formula; space group; system; functional; remark; result; lab value
HfZr2TiO8; P-4m2, tetragonal; -; DFT (PBE); doubtful; hole eff. mass (directional harmonic avg.) 1.614 m_0; -
Li2VO3; Cc, monoclinic; spin-paired calculation; DFT (PBE); -; total energy referenced to the ferromagnetically initialised calculation 128.6 meV per V atom; -
HoMn4As12; Im-3; -; DFT (PBE); -; a-axis lattice constant 8.465 Å; -
YScLa2O6; P-3m1; -; SevenNet-0 (machine-learned potential); -; "elastic stiffness coefficient c44 17.46 GPa; Hill-averaged Poisson ratio 0.417; longitudinal sound velocity vl (polycrystalline) 5.080 km s⁻¹; aggregate shear-wave velocity VS 1.920 km s⁻¹; ΘD (elastic) 254.7 K"; -
Ba2BiTaO6; Pmm2, orthorhombic; [001] axis strained uniaxially by +1%; DFT (PBE); -; theoretical smallest direct gap 2.370 eV; Ba2BiTaO6 (R-3): band gap = 3.2 eV (film, 40 nm, optical absorption)
NbS2; -; sheet, +1% in-plane biaxial strain; DFT (PBEsol); -; vacuum work function 6.1 eV; -
InGaAl2O6; R3, rhombohedral; [11-20] axis strained uniaxially by +3%; HSE06@PBE; -; theoretical band gap Eg 4.6 eV; -
1T-TiSe2; P-3m1, trigonal; at a pressure of 3 GPa; DFT (LDA); -; mean atomic volume 19 Å^3/atom; TiSe2 (P-3m1) at ambient pressure: volume = 21.80 Å³/atom (diffraction)